Simulation summary

rev-vdW-DF2 predicts that wurtzite InAs (P63mc) (+1.6% uniaxial strain along [0001]) has a theoretical band gap of 0.00 eV. Experiment gives InAs (wurtzite, P63mc) a band gap of 0.48 eV (nanostructure, 10 K, polarized photocurrent spectroscopy).